columbite-type CaNb2O6, structure relaxed at the r²SCAN level; B3LYP; calculated Eg^dir 5.73 eV
rock-salt SnTe; rev-vdW-DF2; formation energy per atom -0.31 eV atom⁻¹ [expt.: formation enthalpy = -61.3 kJ/mol, or -0.318 eV/atom (298 K)]
EuZn2P2 (P-3m1, no. 164); r²SCAN+D3; formation energy per atom -0.87 eV atom⁻¹
marcasite-type OsAs2; r2SCAN; formation energy per atom -0.28 eV atom⁻¹
α-CoI2 (P-3m1); r²SCAN0; spin magnetic moment μS on the cobalt atom 2.71 Bohr magnetons
gamma′-Ni3Al; r2SCAN; unit cell dimension a 3.524 Å [expt.: a = 3.57 Å (property table)]
CuCd(SeO3)2 (P21/c, no. 14); vdW-DF-cx; calculated VBM–CBM gap 0.86 eV
ThOSe (P4/nmm); LDA; formation energy per atom -3.14 eV atom⁻¹
GdRh (Pm-3m, no. 221); LDA (remark: in its own antiferromagnetic order); net magnetic moment μ 0.00 Bohr magnetons per atom [expt.: GdRh (phase not stated): saturation moment per atom = 3.3 μB (4.2 K)]
orthorhombic PtSi (Pnma, no. 62); revTPSS; formation energy per atom -0.69 eV atom⁻¹ [expt.: formation enthalpy = -120 kJ/mol (298.15 K)]
BaFe12O19 (P63/mmc), on the r2SCAN+U structure; TASK; calculated VBM–CBM gap 1.66 eV
CsLu7S11 (Cmce, no. 64); SCAN; calculated Eg^dir 2.28 eV
ErSi (Cmcm, no. 63); RPBE; V/N 21.5 Å3/atom [expt.: volume = 20.49 Å³/atom (diffraction)]
CsErZnTe3 (Cmcm); r²SCANh; formation energy per atom -1.36 eV atom⁻¹
LiH (Fm-3m); r²SCAN+D4; static k value 13.4 [expt.: static permittivity = 12.9 (298 K, lithium-7 isotope)]
PbTaSe2 (P-6m2); r²SCAN+rVV10; net magnetic moment μ 0.00 Bohr magnetons per atom
C54 TiSi2 (Fddd); OFR2; unit cell dimension a 4.766 Å; b-axis length 8.206 Å; lattice parameter c 8.524 Å [expt.: a = 4.8, b = 8.268, c = 8.552 Å (diffraction, on the paper's own axes)]
β-FeSO4; r2SCAN; atomization energy per atom 4.63 eV atom⁻¹
V2GeC MAX phase; HSE06+D3 (remark: the same as without the splitting, since it is a metal in HSE06+D3); frequency of the highest optical mode at Γ with LO–TO splitting 711 cm^-1
tetragonal Nb5Ge3, structure relaxed at the r²SCAN level; RPA; atomization energy per atom 6.36 eV atom⁻¹
SmCrO3 (Pnma); revPBE+D3 (remark: in its own antiferromagnetic order; 4f moments left out); net magnetic moment μ 0.00 Bohr magnetons per atom
tetragonal CsAuI3 perovskite; r²SCAN0; V/N 43.3 Å3/atom [expt.: volume = 41.49 Å³/atom (297 K, diffraction)]
CsLu7Se11 (Cmce, no. 64); r2SCAN; calculated VBM–CBM gap 1.90 eV
NbCo3 (P63mc, no. 186); rev-vdW-DF2; unit cell dimension a 4.678 Å; lattice parameter c 15.321 Å